First-principles data

NaCu2VS4 [P-42m], -1.2% uniaxial strain along [110]
functional: r²SCANh
calculated smallest direct gap: 1.990 eV

orthorhombic Ga2PSb [Pmc21]
functional: DFT-r2SCAN
calculated smallest direct gap: 0.501 eV

triclinic C16H8F6O6S2 [P-1], under 1.5 GPa pressure
functional: PBEsol+D3(BJ)
calculated smallest direct gap: 1.887 eV

α-tin selenide, [010]–[001] shear strain: +1.12%
functional: OFR2
calculated smallest direct gap: 1.023 eV
lab value: unstrained SnSe (orthorhombic layered Pmcn, Pnma): smallest direct gap = 1.05 eV (300 K, polarised white-light reflection/transmission)

triclinic Cu4P3Te4 [P-1]
functional: TASK
calculated smallest direct gap: 1.073 eV

Ag2GeS3 [Cmc21], +0.8% biaxial strain in the (100) plane
functional: evGW0@r²SCAN
calculated smallest direct gap: 1.906 eV
lab value: unstrained Ag2GeS3 (Cmc21): smallest direct gap = 2.13 eV (powder, UV-vis diffuse reflectance)

Sr3AsClBr2 [P4/mmm], +0.5% biaxial strain in the (001) plane
functional: DFT-HSE06
calculated smallest direct gap: 2.342 eV
hole mass (harmonic mean over directions): 0.411 m_e
energy relative to the unstrained cell: 0.342 meV/atom
mean in-plane stress, positive in tension: 0.415 GPa

rhombohedral Ag2SnCl6 [R-3], (0001) biaxial strain, ε_∥ = -3%, ε_⊥ = 0
functional: DD-PBE0
calculated smallest direct gap: 3.911 eV

trigonal CdZn2Se3 [P3m1]
functional: B1WC
calculated smallest direct gap: 1.698 eV

monoclinic In4S2Se3Te [Pm], under 1.5 GPa pressure
functional: r²SCAN+D3(BJ)
calculated smallest direct gap: 0.603 eV

trigonal ScAl5B2N8 [P3m1]
functional: DFT-r2SCAN
calculated smallest direct gap: 2.548 eV

monoclinic Zn2HfZrN4 [P2/m]
functional: HISS+SOC
calculated smallest direct gap: 3.498 eV
shear modulus (Hill average): 60.12 GPa
Young's modulus (Hill average): 165.2 GPa
Poisson's ratio (Hill average): 0.374
longitudinal speed of sound in a polycrystal: 5.919 km/s
transverse speed of sound in a polycrystal: 2.654 km/s

tetragonal WOBr4 (tungsten oxytetrabromide) [I4], (001)-plane biaxial strain: -2.25%
functional: B3PW91
calculated smallest direct gap: 2.067 eV

monoclinic Mg2Pb5S5Se2 [Cm]
functional: MGGAC
calculated smallest direct gap: 1.289 eV

tetragonal Sr4Ti3O10 [I4/mmm], under 12 GPa pressure
functional: WC
calculated smallest direct gap: 2.192 eV

triclinic C6H18N8O6S2 [P-1], (001) biaxial strain, ε_∥ = -3.6%, ε_⊥ = 0
functional: HSE06+D3
calculated smallest direct gap: 4.151 eV
energy relative to the unstrained cell: 5.339 meV/atom
mean in-plane stress, positive in tension: -2.280 GPa